DFT results

In experiments on La2CuO4 (Cmce), the volume is 13.58 Å³/atom (diffraction). When high-temperature tetragonal La2CuO4 is calculated with PET-OMat-S (machine-learned potential), the cell volume per atom is 13.7 Å³ per atom. When SnHf5N8 in R-3m (-3% biaxial strain in the (0001) plane) is calculated with DFT-PBE (remark: doubtful), the energy difference ΔE with respect to the unstrained lattice is 31.03 meV atom⁻¹. When Hf2ZrSe3Te3 in P3m1 (+1% biaxial strain in the (0001) plane) is calculated with LDA+SOC, the N(E) within ~0.2 eV of EF is 0.245 states/eV per atom. We ran DFT-PBE on cubic perovskite BaMoO3 in Pm-3m (at 2 GPa) and found that its cell volume per atom is 13.3 Å³ per atom. We ran DFT-PBE on YLuGa2O6 in I-42m (at 2.5 GPa) and found that its calculated band gap is 3.71 eV. When WMoO6 in P21 is calculated with DFT-PBE (remark: doubtful), the electron band mass is 0.52 m_e. We ran DFT-PBEsol on PbCdSe2 in R-3m (-1.5% biaxial strain in the (0001) plane) and found that its cell volume per atom is 24.9 Å³ per atom. When CdTe (F-43m) is measured, the formation enthalpy is -23.5 kcal/mol (298 K). When CdTe in P63/mmc is calculated with PET-MAD-S 1.6 (machine-learned potential), the enthalpy of formation is -0.39 eV per atom. We ran SevenNet-0 (machine-learned potential) on TaNb2MoCo8 in P3m1 and found that its enthalpy of formation is -0.18 eV per atom. We ran MACE-MPA-0 (machine-learned potential) on Ru6PdNiSi4 in Pm (remark: without LO-TO splitting) and found that its highest Γ-point phonon frequency is 331 cm^-1. Measurements on NaF (Fm-3m) find a volume of 12.44 Å³/atom (303 K, diffraction). We ran DFT-PBE on rock-salt NaF and found that its cell volume per atom is 12.9 Å³ per atom. In experiments on NaBr (rock-salt, Fm-3m) at ambient pressure, the band gap is 7.5 eV (approximate). When NaCl-type NaBr (at 6 GPa) is calculated with GW (G₀W₀@PBE), the calculated direct gap Eg,dir is 7.040 eV.